Calculated properties

Crystal & Symmetry & System & Functional & Remark & Result & experimental value \\
\hline
orthorhombic Li$_{4}$ZrS$_{3}$O & Cmc2$_{1}$ & uniaxially strained by -1.6% along [100] & HSE06@PBE & - & theoretical E$_{gap}$ 3.86 eV & - \\
InAlO3 & R32 & - & DFT-PBEsol & doubtful & reciprocal of the direction-averaged inverse hole effective mass 1.744 m0 & - \\
CdNiCl$_{4}$ & - & two-dimensional structure & DFT-PBEsol & - & magnetization M 0.33 μB per atom & - \\
rhombohedral MgZnO$_{2}$ & R3m & biaxial ε$_{∥}$ = -2.25%, (10$\bar{1}$0) plane & rigid-ion Morse (force field) & - & strain energy E$_{s}$ 6.061 meV atom⁻¹; average in-plane stress (σ$_{xx}$ + σ$_{yy}$)/2 (tensile > 0) -3.579 GPa & - \\
tetragonal NaSb & P4/mmm & lattice fixed to that of NaBi & optB88-vdW & without LO-TO splitting & highest-frequency Γ mode without LO–TO splitting 158 cm^-1 & - \\
tetragonal Cr$_{2}$MoO$_{9}$ & P4/mmm & under an applied pressure of 2.5 GPa & DFT-PBEsol & - & (V − V$_{0}$)/V$_{0}$ -1.141 % & - \\
PdPtNi2 & R-3m & on the lattice of FePtNi2 & DFT-PBE & - & magnetization M 0.49 μB per atom & - \\
MgZn3O4 & P-43m & -1.5% uniaxial strain along [001] & DFT-PBE & - & theoretical E$_{g}$^dir 1.242 eV & MgZn3O4 (alloy, P63mc): band gap 3.83 eV (film, optical absorption) \\